Calculated properties

compound & symmetry & case & functional & remark & result & experiment \\
\hline
Ge2STe & R3m & at 2 GPa & r2SCAN+rVV10 & - & softest optical mode frequency at q = 0 (negative if unstable) 69.82 cm⁻¹ & - \\
C2 Nb1 Ta2 & C2/c & - & PBEsol & - & heat of formation -0.7 eV/atom & - \\
Zr2AgIn & Pmmm & - & HISS & - & softest optical mode frequency at q = 0 (negative if unstable) 96.93 cm⁻¹ & - \\
Si1 Ta1 & Cmcm & - & MS-B86bl & - & density of states within about 0.2 eV of the Fermi energy 0.508 states/eV per atom & - \\
In4As3Bi & Amm2 & - & r2SCAN & - & shear modulus (VRH average) 24.36 GPa; VRH Young's modulus 62.90 GPa; isotropic Poisson ratio (VRH) 0.291; longitudinal wave velocity of the polycrystalline aggregate 3.708 km s⁻¹; aggregate shear-wave velocity V$_{S}$ 2.014 km s⁻¹; Debye temperature derived from elastic moduli 213.3 K & - \\
CdHg3Te4 & P-4m2 & on the lattice of MgHg3Te4 & PBEsol+D3(BJ) & - & softest optical mode frequency at q = 0 (negative if unstable) 13.15 cm⁻¹ & - \\
Au2 Ba1 Cd1 Zn1 & F222 & - & PBEsol & doubtful: it relaxed to a cell whose proportions differ from the given one's by over 8% & average volume per atom 24 Å³/atom & - \\
Y3TaSe7 & Cmcm & - & PBEsol & - & heat of formation -1.4 eV/atom & - \\
La1 Pt1 Si3 & Fmm2 & - & HISS & - & calculated bandgap 0.0 eV & - \\
D022 TaAl$_{3}$ & - & - & BEEF-vdW & without LO-TO splitting & highest optical phonon frequency at Γ 352 cm⁻¹ & - \\
Cu1 Pd2 Sn4 & R-3m & under biaxial strain of +0.8% in the (10-10) plane & HSE06 & - & density of states within about 0.2 eV of the Fermi energy 0.292 states/eV per atom; ΔE vs. the undeformed cell 0.994 meV atom⁻¹; mean biaxial stress (tension positive) 0.968 GPa & - \\
GaSeI & C2/m & - & LDA & - & average volume per atom 30 Å³/atom & - \\
BeCdHgS3 & Cm & - & r2SCAN & - & average S-site bond length (first coordination sphere) 2.283 angstrom & - \\
orthorhombic perovskite KNbO$_{3}$ & - & [001]–[100] shear strain: +2.25% & PBEsol & without LO-TO splitting & highest optical phonon frequency at Γ 582 cm⁻¹ & unstrained KNbO3 (orthorhombic perovskite, Amm2): highest zone-centre phonon 600 cm⁻¹ (ceramic, 300 K, Raman) \\
hexagonal InGaO$_{3}$ & P6$_{3}$/mmc & - & PBEsol & - & ε$_{s}$ 13 & - \\
LaZrTaO6 & P-31c & on the lattice of LaTiTaO6 & r2SCAN+D3(BJ)-ATM & - & ε$_{s}$ 21 & - \\